First-principles data

compound, symmetry, system, theory, remark, ionization potential [eV], observed
hexagonal HfSe₂, #194, "nanosheet, 3-layer", PBE+D3(BJ), -, 5.9, -
alpha-GeSe, Pnma, "sheet, 1 layer", rev-vdW-DF2, -, 4.7, "GeSe (orthorhombic layered, Pnma): ionisation energy 5.48 eV (XPS)"
trigonal GaCuSSe(112̄0) surface, #156, film thickness 5.9 Å, PBE, -, 5.2, -
LiMgN, Pnma, "(001) surface, 10.0 Å film", PBEsol, -, 2.9, -
orthorhombic NbTaSc₂O₈(001) surface, #71, film thickness 10.3 Å, r2SCAN, -, 7.3, -
rhombohedral SnGeSTe(112̄0) surface, #160, film thickness 8.2 Å, LDA, -, 4.9, -
rhombohedral CdPb₃S₄(112̄0) surface, #166, film thickness 10.4 Å, PBE, -, 4.8, -
triclinic GaIn₂Se₃, #1, "nanosheet, 2-layer", LDA, -, 5.8, -
monoclinic SnGe₂SeTe₂(010) surface, #8, film thickness 6.3 Å, HSE06@PBE, -, 5.1, -
orthorhombic MgGeO₂(001) surface, #62, film thickness 15.1 Å, r2SCAN, -, 5.4, -
zinc blende GaN(110) surface, #216, film thickness 6.4 Å, PBE, -, 5.8, GaN (P63mc): ionisation energy 7.5 eV (p-type; sum of electron affinity and band gap)
Ge2SSe, P21/m, "sheet, 1 layer", HSE06@PBE, -, 4.8, "Ge2SSe (alloy, Pnma): ionisation energy 5.6 eV (XPS)"
rhombohedral MoS₂, -, "nanosheet, 1L", PBE+D2, -, 5.9, "MoS2 (2H monolayer, P63/mmc): ionisation energy 6.02 eV (monolayer, UPS)"
orthorhombic ZrGeTe₄, #36, "nanosheet, 2-layer", HSE06, -, 5.0, -
β-Si₃N₄(0001) surface, #176, film thickness 7.3 Å, MS2, -, 5.9, -
WMoS4, Pm, "sheet, 1 layer", PBE, -, 5.8, -
trigonal In₂TlP₃(112̄0) surface, #156, film thickness 4.2 Å, PBEsol, -, 5.3, -
Ge₄H, -, "nanosheet, H → Br in the outermost H layer", HSE06, -, 5.9, -
cinnabar-type HgSe(101̄0) surface, -, film thickness 9.8 Å, PBE, -, 5.6, HgSe (F-43m): ionisation energy 5.8 eV (photoelectric threshold)
alpha-quartz SiO₂(0001) surface, -, film thickness 5.5 Å, PBEsol+D3(BJ), -, 8.3, SiO2 (amorphous): ionisation energy 9.4 eV
Ge2N2O, Cmc21, "(010) surface, 8.7 Å film", PBEsol, -, 6.6, -
BiSb3Se3Te3, Cm, "(010) surface, 8.3 Å film", HSEsol, -, 5.4, -
MoSeTe, -, nanosheet, LDA, doubtful, 5.2, -
SrTe, -, "(110) film, about 9 Å thick", HSE06, -, 4.7, -